First-principles data

rubidium europium molybdenum oxide (RbEuMo₂O₈) (No. 126)
functional: r²SCAN shifted to the HSE06 gap
refractive index at long wavelengths: 1.91
electronic permittivity: 3.66
refractive index at 589 nm: 1.96
birefringence at long wavelengths: 0.023
birefringence at 589 nm: 0.025
Abbe number: 22

CrVO4-type titanium(III) orthophosphate
functional: r²SCAN+U shifted to the HSE06 gap
refractive index at long wavelengths: 1.81
electronic permittivity: 3.29
refractive index at 589 nm: 1.85
birefringence at long wavelengths: 0.123
birefringence at 589 nm: 0.136
Abbe number: 35

AsO₄Ti (No. 8)
functional: r²SCAN+U shifted to the HSE06 gap
refractive index at long wavelengths: 2.08
electronic permittivity: 4.31
refractive index at 589 nm: 2.15
birefringence at long wavelengths: 0.238
birefringence at 589 nm: 0.278
Abbe number: 19

cesium scandium plutonium oxide (Cs₂ScPu₃O₁₂) (No. 166)
functional: r²SCAN shifted to the HSE06 gap
refractive index at long wavelengths: 2.16
electronic permittivity: 4.65
refractive index at 589 nm: 2.33
birefringence at long wavelengths: 0.156
birefringence at 589 nm: 0.353
onset of direct absorption at 1 per μm: 2.56 eV

C28H22N2O18Sm2 (P-1)
functional: r²SCAN+rVV10 shifted to the HSE06 gap
refractive index at long wavelengths: 1.81
electronic permittivity: 3.27
refractive index at 589 nm: 1.86
birefringence at long wavelengths: 0.332
birefringence at 589 nm: 0.402
Abbe number: 18

calcite-type scandium orthoborate
functional: r²SCAN shifted to the HSE06 gap
refractive index at long wavelengths: 1.82
electronic permittivity: 3.32
refractive index at 589 nm: 1.84
birefringence at long wavelengths: 0.059
birefringence at 589 nm: 0.061
Abbe number: 52
experiment: refractive index 1.872 (at 589 nm, greatest principal value, handbook value in mineralogists' notation)

H₂Se₂TeTh₂ (No. 166)
functional: r²SCAN+rVV10 shifted to the HSE06 gap
refractive index at long wavelengths: 2.78
electronic permittivity: 7.73
refractive index at 589 nm: 3.01
birefringence at long wavelengths: 0.036
birefringence at 589 nm: 0.025
Abbe number: 9.5

potassium hafnium hydride (K₂HfH₆) (No. 189)
functional: r²SCAN shifted to the HSE06 gap
refractive index at long wavelengths: 1.88
electronic permittivity: 3.52
refractive index at 589 nm: 1.93
birefringence at long wavelengths: 0.081
birefringence at 589 nm: 0.092
Abbe number: 24

Cs2K2OsO4 (C2/m)
functional: r²SCAN shifted to the HSE06 gap
refractive index at long wavelengths: 1.92
electronic permittivity: 3.67
refractive index at 589 nm: 2.05
birefringence at long wavelengths: 0.215
birefringence at 589 nm: 0.375
onset of direct absorption at 1 per μm: 2.15 eV

PbNiMo2O8 (P-3m1)
functional: r²SCAN+U shifted to the HSE06 gap
refractive index at long wavelengths: 2.06
electronic permittivity: 4.26
refractive index at 589 nm: 2.13
birefringence at long wavelengths: 0.017
birefringence at 589 nm: 0.032
Abbe number: 24

C8H8N2Br2 (C2/m)
functional: r²SCAN+rVV10 shifted to the HSE06 gap
refractive index at long wavelengths: 1.72
electronic permittivity: 2.97
refractive index at 589 nm: 1.75
birefringence at long wavelengths: 0.266
birefringence at 589 nm: 0.290
Abbe number: 41

bismuth tin sulfide (Bi₂SnS₄) (No. 12)
functional: r²SCAN+rVV10 shifted to the HSE06 gap
refractive index at long wavelengths: 3.55
electronic permittivity: 12.6
refractive index at 589 nm: 4.26
birefringence at long wavelengths: 0.255
birefringence at 589 nm: 0.510
onset of direct absorption at 1 per μm: 1.16 eV